DFT results

r2SCAN gives SrAgScTeO6 in Pc a density of 6.15 g/cm³, an energy above competing phases of 2 meV/atom and a cohesive energy of 4.98 eV/atom.

r2SCAN gives Sr₂BiAlO₆ in Fm3̄m, cubic a density of 6.72 g/cm³, an energy above competing phases of 36 meV/atom and a cohesive energy of 5.12 eV/atom.

Experimentally, TlInSe2 (I4/mcm) has a band gap of 1.18 eV (300 K, optical absorption edge). HSE06 gives tetragonal TlInSe₂ in I4/mcm, tetragonal a calculated band gap of 1.21 eV.

r2SCAN predicts that CmBN2 in R-3c has a bulk modulus of 157 GPa.

r2SCAN predicts that the (116) face of YCo₂B₂ in I4/mmm, tetragonal (spin-unpolarized) has a work function of 3.68 eV.

HSE06 predicts that Bi₇SbSi₆O₂₄ in R3, rhombohedral has a volume of 14.6 Å³/atom.

r2SCAN+U predicts that Cu₂NiMn₃O₈ in Cm, monoclinic has an energy of formation of -1.51 eV/atom.

r2SCAN predicts that BiZr7W16O64 in R3 has a net moment of 0.00 μB/atom.

the study of adsorption in HSE06+D4 (starting from r2SCAN's structures) gives the (110) face of Pd₂SiSe₄ in I422, tetragonal (slab: large) an adsorption energy of CO by HSE06+D4 of -1.27 eV.

r2SCAN gives Li3Ga3SiTe4S4 in P-4 an energy of formation of -0.86 eV/atom.

r2SCAN gives the (111) face of Ni₃In₆Te in Fmm2, orthorhombic (spin-unpolarized) a surface energy of 0.59 J/m2.

HSE06 gives CsNa₂Ba₂H₅Cl₂ in I4/mmm, tetragonal a calculated band gap of 4.37 eV.